First-principles data

cristobalite-type BAsO4 (I-4), at 10 GPa
functional: LDA
electron effective mass: 0.59 m₀

ScAlN$_{2}$ (P3m1, No. 156), (0001) in-plane biaxial strain of -1.5%
functional: LAK
remark: doubtful
electron effective mass: 0.86 m₀

Mg$_{4}$H$_{5}$F$_{3}$ (Imm2, No. 44)
functional: PBEsol
electron effective mass: 0.51 m₀

AlB2N2P (I-4m2)
functional: PBE
electron effective mass: 0.35 m₀

CdInAlO$_{4}$ (R3m, No. 160)
functional: RPBE
electron effective mass: 0.20 m₀

zinc-blende SnC (F-43m)
functional: PBEsol
electron effective mass: 0.08 m₀

B$_{2}$PSb (R3m, No. 160), +3% uniaxial deformation along [0001], cell otherwise fixed
functional: r2SCAN+D4
electron effective mass: 0.32 m₀

NaN3 (R-3m)
functional: PBEsol
electron effective mass: 1.48 m₀

3R-CuGaO$_{2}$
functional: MS2
electron effective mass: 0.48 m₀

w-BN (P63mc)
functional: PBE+D2
electron effective mass: 0.42 m₀

zinc-blende ZnS (F-43m), -3% uniaxial strain along [001]
functional: TASK
electron effective mass: 0.24 m₀
observed: unstrained ZnS (F-43m): electron mass 0.2 m_e (infrared cyclotron resonance in pulsed fields)

β-cristobalite SiO$_{2}$ (I$\bar{4}$2d, No. 122), (001) in-plane biaxial strain of +2%
functional: LDA
electron effective mass: 0.56 m₀
observed: SiO2 (amorphous): electron mass 0.5 m_e (film, tunnelling effective mass, thermally grown thin oxide, Fowler-Nordheim tunnelling)